{"formula": "BiScSb2Te6", "case": "germanium-on-antimony substitution (Ge_Sb) (site 1 of 2) in a sheet, on 1 of 4 sublattice sites", "xc": "PBEsol", "remark": "doubtful", "work function Φ [eV]": 4.93}
{"formula": "TaSnSe4", "sg": "P2/m", "case": "sheet, 2 layers", "xc": "PBE+D3(BJ)", "work function Φ [eV]": 5.29}
{"formula": "In4Sb3As", "sg": "P-43m", "xc": "PBEsol", "remark": "doubtful: the k-mesh, or the interpolation on it, may be too coarse", "Debye temperature from elastic wave velocities [K]": 160.3}
{"formula": "NiPtW", "sg": "Imm2, orthorhombic", "case": "(010) face, 3.8 Å thick layer", "xc": "PBEsol", "mean density of states in a window of roughly ±0.2 eV centred on EF [states/eV per atom]": 1.367}
{"formula": "SnGe2O6", "sg": "C2/c, monoclinic", "case": "(001) face, 7.9 Å thick layer", "xc": "HSE06@PBE", "calculated minimum direct band gap [eV]": 2.760}
{"formula": "hexagonal gallium monotelluride", "sg": "P6_3/mmc, hexagonal", "case": "2D slab, 2-layer", "xc": "PBE+D3", "ionization potential (IP) [eV]": 4.86, "lab value": "GaTe (C2/m): ionisation energy = 4.95 eV"}
{"formula": "fcc copper", "case": "(111) face, 4.1 Å thick layer", "xc": "PBE+D3", "remark": "doubtful: it includes the strain energy of another functional's geometry", "surface energy σ [J m⁻²]": 2.07, "lab value": "Cu (Fm-3m): mean surface energy = 1.65 J/m²"}
{"formula": "SnHf4GeSi2O16", "sg": "P-4m2, tetragonal", "xc": "SevenNet-l3i5 (machine-learned potential)", "transverse acoustic velocity vT in polycrystalline form [km s⁻¹]": 3.216, "Debye temperature from elastic wave velocities [K]": 471.9}
{"formula": "WTiN2", "sg": "Pmm2, orthorhombic", "case": "neutral titanium-on-tungsten antisite (Ti_W), cell size N_atoms = 32", "xc": "HSEsol", "remark": "doubtful: the moment doesn't fit the electron count, so bands are partly filled on this k-mesh", "net spin magnetic moment per cell [Bohr magnetons]": 0.749, "maximum spin magnetic moment on a single atom [Bohr magnetons]": 0.224}
{"formula": "AlIn2As3", "sg": "I-4m2, tetragonal", "case": "(100) face, 4.2 Å thick layer", "xc": "HSEsol", "calculated minimum direct band gap [eV]": 2.295}
{"formula": "Ca2TiNbO6", "sg": "P4/mmm", "xc": "PBE", "volume per atom [Å^3/atom]": 12.4}
{"formula": "In2Ga2SSe3", "sg": "P3m1", "xc": "PBE+D3(BJ)", "unit cell dimension a [angstrom]": 3.849, "c-axis lattice parameter [angstrom]": 16.27}
{"formula": "ilmenite-type lithium metaniobate", "case": "sodium-on-lithium substitution (Na_Li), on 1 of 8 sublattice sites", "xc": "LDA", "remark": "doubtful: it includes the strain energy of another functional's geometry", "energy of substitution [eV]": 0.48}
{"formula": "CdCl2-type cobaltous chloride", "case": "2D slab, 2-layer", "xc": "LDA (VWN)+U", "maximum spin magnetic moment on a single atom [Bohr magnetons]": 2.664}
{"formula": "YFeAsS", "sg": "P4/nmm, tetragonal", "case": "(100) face, 4.4 Å thick layer", "xc": "PBE", "work function Φ [eV]": 5.02}
{"formula": "Hf5C2N3", "sg": "C2/m, monoclinic", "case": "sulfur-on-nitrogen substitution (S_N) (site 2 of 2), on 1 of 9 sublattice sites", "xc": "PBEsol", "unit cell dimension a [angstrom]": 5.628, "lattice constant b [angstrom]": 3.247, "c-axis lattice parameter [angstrom]": 13.37, "average nearest-neighbor distance at the 6-coordinate dopant site [angstrom]": 2.476, "change in average atomic volume [%]": 3.043}
{"formula": "ordered chalcopyrite zinc tin diphosphide", "case": "(110) face, 4.0 Å thick layer", "xc": "PBEsol+D3", "ionization potential (IP) [eV]": 5.40, "lab value": "ZnSnP2 (I-42d): ionisation energy = 5.2 eV"}
{"formula": "LiPF6 (lithium hexafluorophosphate)", "sg": "R-3, rhombohedral", "case": "neutral vacant fluorine site (Va_F), biaxially strained by +3% in the (0001) plane (ordered-cell indices), supercell of 32 atoms", "xc": "MS2", "net spin magnetic moment per cell [Bohr magnetons]": 1, "maximum spin magnetic moment on a single atom [Bohr magnetons]": 0.304}
{"formula": "Bi4Se4I3Br", "sg": "Pm", "xc": "PET-OMAD-S (machine-learned potential)", "Debye temperature from elastic wave velocities [K]": 108.1}
{"formula": "ZnAu2SiO4", "sg": "P-3m1, trigonal", "case": "phosphorus-on-oxygen substitution (P_O) (3-fold site), on 1 of 16 sublattice sites", "xc": "SCAN", "remark": "doubtful", "mean density of states in a window of roughly ±0.4 eV centred on EF [states/eV per atom]": 0.388}
{"formula": "NiAl (nickel monoaluminide)", "case": "(11-20)-oriented film, ~8 Å slab cut parallel to {110} of the cubic parent structure, with In occupying the outermost Al sites", "xc": "PBE", "work function Φ [eV]": 4.19}
{"formula": "TiHfSi2", "sg": "P2_1/m, monoclinic", "case": "(010) face, 7.4 Å thick layer", "xc": "PBEsol", "surface energy σ [J m⁻²]": 2.11}
{"formula": "ε-SnAg3", "case": "(100) face, 9.6 Å thick layer", "xc": "WC", "remark": "doubtful: it includes the strain energy of another functional's geometry", "surface energy σ [J m⁻²]": 0.74}
{"formula": "CoIrRu", "sg": "Imm2, orthorhombic", "case": "(100) face, 5.4 Å thick layer", "xc": "PBE", "work function Φ [eV]": 4.74}